First-principles data

Calculations on SrBeSi (space group Imma) with DFT (r2SCAN) yield a mean atomic volume of 21.9 Å^3/atom.
Calculations on FeB-type PtY with r2SCAN+rVV10 yield a mean atomic volume of 21.8 Å^3/atom.
Calculations on Al₉Ac₂Ba₄H (space group No. 5) (spin polarisation off) with DFT (r2SCAN) yield a mean atomic volume of 26.8 Å^3/atom.
With r2SCAN+rVV10, we obtain for K3BiAs6Se12 (space group P-3) a mean atomic volume of 28.6 Å^3/atom.
With DFT (PBEsol), we obtain for NaTeF5 (space group Cm) a mean atomic volume of 16.0 Å^3/atom. Measurements on NaTeF5 (Pnma) find a volume of 15.44 Å³/atom (diffraction).
Calculations on Ga₃Mg₂Li₃O₈ (space group No. 166) with DFT (r2SCAN) yield a mean atomic volume of 8.9 Å^3/atom.
Calculations on B4 zinc oxide with DFT (r2SCAN) yield a mean atomic volume of 11.9 Å^3/atom. As measured, it has a volume of 11.90 Å³/atom (298 K, diffraction).
Calculations on NbZr₁₁K₂Te₈ (space group No. 38) with DFT (r2SCAN) yield a mean atomic volume of 26.2 Å^3/atom.
With HSE06+D3, we obtain for Mg₂GeSe₄ (space group No. 82) a mean atomic volume of 24.7 Å^3/atom.
With DFT (r2SCAN), we obtain for HfSr₂GeO₆ (space group No. 87) a mean atomic volume of 12.3 Å^3/atom.
Calculations on Be4P6N12S (space group Cm) with DFT (r2SCAN) yield a mean atomic volume of 10.2 Å^3/atom.
Calculations on Ga₃Ni₃Ge₄ (space group No. 229) with DFT (r2SCAN) yield a mean atomic volume of 14.9 Å^3/atom.
With r2SCAN+rVV10, we obtain for ZrSn3S6 (space group Pm) a mean atomic volume of 25.2 Å^3/atom.
Calculations on Mg2RuH6 (space group Fm-3m) with r2SCAN+rVV10 yield a mean atomic volume of 7.9 Å^3/atom.
With DFT (r2SCAN), we obtain for La₂CaS₃F₂ (space group No. 166) a mean atomic volume of 20.6 Å^3/atom.
Calculations on Er₈Li₂H₈S₉ (space group No. 166) with DFT (r2SCAN) yield a mean atomic volume of 14.5 Å^3/atom.
With DFT (r2SCAN), we obtain for TiPbO₄ (space group No. 113) a mean atomic volume of 12.1 Å^3/atom.
With DFT (PBE), we obtain for WTi₂ (space group No. 139) a mean atomic volume of 16.7 Å^3/atom.
With r2SCAN+rVV10, we obtain for Hg₂GeO₄ (space group No. 70) a mean atomic volume of 14.3 Å^3/atom. When it is measured, the volume is 14.35 Å³/atom (diffraction).
With DFT (r2SCAN), we obtain for V2Si2O9 (space group Pmn21) a mean atomic volume of 18.0 Å^3/atom.
With DFT (r2SCAN), we obtain for Zr2TlN (space group P63/mmc) a mean atomic volume of 17.7 Å^3/atom.
With DFT (r2SCAN), we obtain for half-Heusler SnPtMg a mean atomic volume of 20.8 Å^3/atom.
Calculations on Hf2P3Se (space group P4/nmm) with r2SCAN+rVV10 yield a mean atomic volume of 17.8 Å^3/atom.
With DFT (PBEsol), we obtain for Re51Sn (space group P-6) a mean atomic volume of 14.6 Å^3/atom.
Calculations on Mo₂Sm₂C₃ (space group No. 12) with DFT (r2SCAN) yield a mean atomic volume of 15.5 Å^3/atom.
With DFT (r2SCAN), we obtain for barium tetrahydroaluminate (BaAl₂H₈) (space group No. 166) a mean atomic volume of 13.2 Å^3/atom.
With r2SCAN+rVV10, we obtain for AsTe3 (space group C2) (no spin) a mean atomic volume of 30.4 Å^3/atom.
Calculations on Fe₄BaO₇ (space group No. 149) with r2SCAN+U yield a mean atomic volume of 13.3 Å^3/atom. Measurements on Fe4BaO7 (P63/m) find a volume of 13.27 Å³/atom (diffraction).
With DFT (r2SCAN), we obtain for Ag₂PdHf₂ (space group No. 139) a mean atomic volume of 18.3 Å^3/atom.
Calculations on Be₂PtIr (space group No. 225) with DFT (PBE) yield a mean atomic volume of 11.2 Å^3/atom.
With r2SCAN+rVV10, we obtain for Pb₂CdP₂O₈ (space group No. 15) a mean atomic volume of 13.0 Å^3/atom.
Calculations on Sn₄Pb₅Te₁₀ (space group No. 12) with DFT (r2SCAN) yield a mean atomic volume of 34.2 Å^3/atom.